{"formula": "AsBiPSbY4", "sg": "P2/m, monoclinic", "xc": "r2SCAN meta-GGA", "min. optical phonon freq. at Γ (imag. as negative) [cm-1]": 73.23}
{"formula": "spinel ZnGa2O4", "sg": "Fd-3m", "case": "-1.5% uniaxial strain along [111]", "xc": "r2SCAN+D3(BJ)-ATM", "min. optical phonon freq. at Γ (imag. as negative) [cm-1]": 131.9, "⟨ε_∞⟩": 3.824, "direction-averaged n(0)": 1.955, "double refraction (n_e − n_o)": -0.014, "measured": "unstrained ZnGa2O4 (Fd-3m): electronic permittivity 3.78 (single crystal, infrared ellipsometry); unstrained ZnGa2O4 (spinel, Fd-3m): refractive index 1.948 (single crystal, at 600 nm, ellipsometry)"}
{"formula": "MgCd2S3", "sg": "P-3m1", "case": "+3% biaxial strain in the (0001) plane", "xc": "r2SCAN meta-GGA", "min. optical phonon freq. at Γ (imag. as negative) [cm-1]": 74.05, "⟨ε_∞⟩": 6.713, "direction-averaged n(0)": 2.591}
{"formula": "Cd3HgS2Se2", "sg": "R3m, rhombohedral", "case": "+2% biaxial strain in the (10-10) plane", "xc": "PET-MAD-S 1.6 (machine-learned potential)", "min. optical phonon freq. at Γ (imag. as negative) [cm-1]": 22.66}
{"formula": "InOSn3", "sg": "Pm-3m, cubic", "case": "-2% biaxial strain in the (001) plane", "xc": "SevenNet-l3i5 (machine-learned potential)", "min. optical phonon freq. at Γ (imag. as negative) [cm-1]": -312.4}
{"formula": "Ba3MgO", "sg": "Pm-3m, cubic", "case": "+1% biaxial strain in the (001) plane", "xc": "SevenNet-0 (machine-learned potential)", "min. optical phonon freq. at Γ (imag. as negative) [cm-1]": 51.21}
{"formula": "AsAuCO", "sg": "P2_1/m, monoclinic", "case": "on the lattice of AgAsCO", "xc": "rVV10", "min. optical phonon freq. at Γ (imag. as negative) [cm-1]": 33.97}
{"formula": "BrCl2I", "sg": "P-1, triclinic", "case": "at 8 GPa", "xc": "DFT-LDA", "min. optical phonon freq. at Γ (imag. as negative) [cm-1]": 56.45}